r2SCAN gives MgZn3S4 (space group Pmc21) a magnetic moment of 0.0 Bohr magnetons per atom.

Experiment gives LaCo2As2 (I4/mmm) a net moment of 0.176 μB/atom (with 1.98 Co atoms per formula unit, at 10 K, from the magnetisation in a field, on a polycrystal). r2SCAN gives LaCo2As2 (space group I4/mmm) a magnetic moment of 0.4 Bohr magnetons per atom.